Computed values

DFT-PBEsol gives TaTiC<sub>2</sub> (tantalum titanium carbide) (space group P4/mmm, No. 123) (under 15 GPa) an atomic volume of 10 Å3/atom.
DFT-PBEsol predicts that Mg<sub>6</sub>PAs<sub>3</sub> (space group R-3m, No. 166) has an atomic volume of 23 Å3/atom.
DFT-PBE gives MnZn4S5 (space group P3m1) (-0.8% biaxial strain in the (11-20) plane) an atomic volume of 20 Å3/atom.
DFT (LDA) predicts that SrCaF4 (space group P4/mmm) has an atomic volume of 14 Å3/atom.
rigid-ion Morse (force field) predicts that zirconium dioxide (space group Pnma, No. 62) has an atomic volume of 22 Å3/atom. In experiments on ZrO2 (P21/c), the volume is 11.74 Å³/atom (diffraction).
DFT-PBE predicts that the Ta-Ag compound Ta<sub>2</sub>Ag (space group P-3m1, No. 164) has an atomic volume of 18 Å3/atom.
DFT-r2SCAN gives titanium monosilicide (space group P6<sub>3</sub>/mmc, No. 194) an atomic volume of 17 Å3/atom.
DFT-PBEsol gives Au6GaAlF12 (space group R-3m) (at 10 GPa) an atomic volume of 13 Å3/atom.
DFT-PBE gives Co<sub>4</sub>HfZrSi<sub>4</sub> (cobalt hafnium zirconium silicide) (space group C2/m, No. 12) (+2% uniaxial deformation along [100]) an atomic volume of 14 Å3/atom.
PET-MAD-S 1.6 (machine-learned potential) predicts that the Ta-Nb-Al compound TaNbAl<sub>4</sub> (space group P2, No. 3) has an atomic volume of 16 Å3/atom.
rSCAN predicts that NaAgIBr (space group R3m, No. 160) has an atomic volume of 28 Å3/atom.
DFT-PBEsol gives Zr4CP4 (space group I4/mmm) (-0.75% biaxial strain in the (001) plane) an atomic volume of 23 Å3/atom.
DFT-PBE gives VSiC<sub>2</sub> (space group P6<sub>3</sub>mc, No. 186) an atomic volume of 11 Å3/atom.
DFT-PBEsol gives HfZr2GeO8 (space group P-4m2) (at 8 GPa) an atomic volume of 10 Å3/atom.
DFT-r2SCAN gives half-Heusler yttrium platinum bismuthide an atomic volume of 25 Å3/atom.
PBE+U predicts that Cs<sub>2</sub>Ag<sub>3</sub>CrO<sub>4</sub> (cesium silver chromium oxide) (space group Ibam, No. 72) has an atomic volume of 22 Å3/atom.